Computed values

crystal & space group & system & method & result & lab value \\
\hline
CoPt & P63/mmc & - & r²SCAN & density 15.71 g/cm³; cohesive energy 5.24 eV/atom; states at Fermi level 0.961 per eV per atom & CoPt (P4/mmm): density 15.5 g/cm³ \\
RbAuCl2 & P4/mmm, tetragonal & - & r2SCAN+rVV10 & formation energy -1.3 eV per atom & - \\
Ca2VO4 & I4/mmm, tetragonal & - & r2SCAN+U & net magnetic moment 0.0 μB per atom & - \\
Mn8Ir2Pt7Ga2 & I4mm, tetragonal & - & r²SCAN & formation energy -0.6 eV per atom & - \\
Li3CuSe2 & Ibam, orthorhombic & - & r²SCAN & calculated band gap 2.3 eV & - \\
AgAuGa2O4 & R-3m, rhombohedral & - & HSE & calculated least direct gap 2.64 eV; density 8.76 g/cm³; energy above competing phases 16 meV/atom & - \\
BaFeO3 & R3m & - & r²SCAN & formation energy -2.3 eV per atom & - \\
colquiriite-type LiSrGaF6 & P-31c, trigonal & - & GGA-PBE & volume 14 Å³ per atom & - \\
Ba2FeWO6 double perovskite & Fm-3m, cubic & - & HSE & largest atomic moment 3.51 μB; magnetisation 0.00 T; lead of parallel spins over the best other order -15 meV per magnetic atom & Ba2FeWO6 (I4/m): ordered moment 3.49 μB (for Fe, 10 K, neutron powder diffraction) \\
Na2TiS3 & C2/m, monoclinic & start: r²SCAN & GW (G₀W₀@r2SCAN) & calculated band gap 2.2 eV & - \\
NaAg3I4 & P-43m, cubic & - & HSE & calculated least direct gap 2.97 eV & - \\
CuNbS2 & P-3m1, trigonal & - & r²SCAN & formation energy -0.7 eV per atom & - \\